Computed values

Tm2CdS4 thiospinel was studied in LDA, where its average volume per atom equals 23.1 Å3/atom.

cubic cadmium telluride was studied in r²SCAN0, where its average volume per atom equals 34.9 Å3/atom. Measurements on it find a volume of 34.01 Å³/atom (diffraction).

Within OFR2, tetragonal thallium monoselenide is found to have an average volume per atom of 28.0 Å3/atom. When it is measured, the volume is 28.02 Å³/atom (diffraction).

chalcopyrite AgGaS2 (I-42d) was studied in HSE06, where its average volume per atom equals 21.8 Å3/atom. Experiment gives AgGaS2 (I-42d) a volume of 21.15 Å³/atom (diffraction).